According to TPSS, a sheet of HgTeSe2 [C2/m] (3L) has an E_vac − E_CBM of 4.24 eV.
At the HSE06 level, the GaAuPd2Sc4 (10-10) surface [R-3m] (6.7 Å thick film) shows an E_vac − EF of 3.38 eV.
At the PBEsol level, Nb on the Ta site in hexagonal TaB2 (sublattice concentration 1/8) shows a substitution energy of -0.28 eV.
According to HSE06, the CdLi2SiS4 (100) surface [I-4] (5.6 Å thick film) has a calculated energy gap of 3.58 eV. Experiment gives bulk CdLi2SiS4 (Pmn21) a band gap of 3.76 eV.
According to HSE12s, NiPt2Fe3 [C2/m] has a calculated energy gap of 0.00 eV.
According to r2SCAN, a (10-10) film of RhSr6Sb2 (thickness t ≈ 8 Å (ordered-cell indices)) has an electronic DOS in a window of about ±0.2 eV centered on the Fermi energy of 0.565 states/eV per atom.
According to BEEF-vdW, Al2Co [Fm-3m] has an electronic DOS in a window of about ±0.4 eV centered on the Fermi energy of 0.619 states/eV per atom.
According to PBEsol, Zn2HgCd2S5 [Cm] has a formation energy of -0.62 eV/atom.